Within r2SCAN+U+rVV10, MnO6SnV (No. 60) (remark: the magnetic order is undecided) is found to have a maximum local magnetic moment of 4.00 μ_B, a magnetic polarization J of 0.12 T and an E(lowest non-FM order) − E(FM) of -4 meV per magnetic atom. Within r2SCAN, FeInO3 (No. 160) is found to have a B_0 of 186 GPa. BaCo2O4 (No. 36) was studied in r2SCAN, where its maximum local magnetic moment equals 2.54 μ_B, its magnetic polarization J equals 0.00 T and its E(lowest non-FM order) − E(FM) equals -262 meV per magnetic atom. Al2B (R-3m) was studied in r2SCAN, where its net spin moment equals 0.0 μB per atom. In the lab, TlGaSe2 (C2/c) shows an electronic permittivity of 7.84 (in the basal plane, 300 K, Wemple-DiDomenico fit to the visible and near-infrared index). thallium gallium diselenide (No. 140) was studied in r2SCAN, where its electronic contribution to the dielectric constant from r2SCAN equals 8.49. As measured, BaZr(BO3)2 (R3c) has a volume of 13.07 Å³/atom (diffraction). barium zirconium borate (No. 148) was studied in r2SCAN, where its atomic volume equals 13 Å^3/atom. beta-MoGe2 (I4/mmm) (no spin) was studied in r2SCAN+rVV10, where its formation energy equals -0.1 eV/atom. Bi6Br6NiO12Sr5 (No. 38) was studied in r2SCAN+rVV10, where its B_0 equals 42 GPa. Within r2SCAN, C4Ga5 (No. 2) is found to have a ρ_calc of 4.91 g/cm3, a decomposition energy (negative if stable) of 36 meV per atom, a cohesive energy per atom of 4.93 eV/atom and a density of states at the Fermi energy of 0.14 per eV per atom. HfO3Zn (No. 7) was studied in r2SCAN, where its net spin moment equals 0.0 μB per atom. BaLaO6V2 (No. 119) was studied in r2SCAN+U, where its formation energy equals -3.1 eV/atom. Within r2SCAN+U, F5FeMn (No. 71) is found to have a net spin moment of 0.0 μB per atom. Within r2SCAN, LaSi3Sn3 (No. 147) is found to have a formation energy of -0.3 eV/atom. lithium superoxide (No. 66) was studied in r2SCAN, where its ρ_calc equals 1.86 g/cm3, its decomposition energy (negative if stable) equals 89 meV per atom and its cohesive energy per atom equals 3.34 eV/atom. PtAlNbO6 (Pnc2) was studied in r2SCAN, where its theoretical lowest direct bandgap equals 1.64 eV. silver orthovanadate (No. 31) was studied in r2SCAN, where its net spin moment equals 0.0 μB per atom. Within r2SCAN+DMFT at 600 K with a fixed double counting, paramagnetic, Co2Rh (No. 194) is found to have a gap in the paramagnetic DMFT spectral function of 0.0 eV, a largest DMFT instantaneous local moment m_inst along the spin quantisation axis of 1.61 μ_B and a largest long-time local moment (z component, paramagnetic DMFT) of 0.76 μ_B. Bi2Ni2O5 (No. 3) was studied in r2SCAN+U+rVV10, where its maximum local magnetic moment equals 1.66 μ_B, its magnetic polarization J equals 0.00 T and its E(lowest non-FM order) − E(FM) equals -87 meV per magnetic atom. Al3O12V2Y3 (No. 230) was studied in a test of r2SCAN+U's magnetic order (no splitting calculated) (remark: not an altermagnet), where its average altermagnetic spin splitting (HSE06) equals 0.000 eV. Mn2Rh2S5 (No. 156) was studied in r2SCAN+U, where its atomic volume equals 18 Å^3/atom. Within r2SCAN+U, cobalt dioxide (No. 122) is found to have a ρ_calc of 2.63 g/cm3 and a decomposition energy (negative if stable) of 382 meV per atom. Gd2O5Sn (No. 14) was studied in r2SCAN+rVV10, where its formation energy equals -3.1 eV/atom. Within r2SCAN, AlB3CoHO8 (No. 42) is found to have a ρ_calc of 4.15 g/cm3, a decomposition energy (negative if stable) of 27 meV per atom and a cohesive energy per atom of 6.01 eV/atom. Within r2SCAN+U, FeO4Zn3 (No. 29) is found to have a maximum local magnetic moment of 3.28 μ_B, a magnetic polarization J of 0.00 T and an E(lowest non-FM order) − E(FM) of -46 meV per magnetic atom.